DFT results

La2TiO5 (space group Pnma) by self-consistent phonons (a learned potential corrected by r²SCAN, on DFT's structure as the potential relaxed it when warm) => vibrational free energy at 300 K by SCPH in a potential corrected to r2SCAN 27.4 meV per atom, volume at 300 K by SCPH in a potential corrected to r2SCAN 15.63 Å³ per atom, anharmonicity σ at 300 K by SCPH in a potential corrected to r2SCAN 0.235 [experiment: volume 15.46 Å³/atom (293 K, diffraction)]
In$_2$TiO$_5$ (indium titanate) (space group Pnma) by self-consistent phonons (a learned potential corrected by r²SCAN, on DFT's structure as the potential relaxed it when warm) => vibrational free energy at 300 K by SCPH in a potential corrected to r2SCAN 37.5 meV per atom, volume at 300 K by SCPH in a potential corrected to r2SCAN 12.01 Å³ per atom, anharmonicity σ at 300 K by SCPH in a potential corrected to r2SCAN 0.235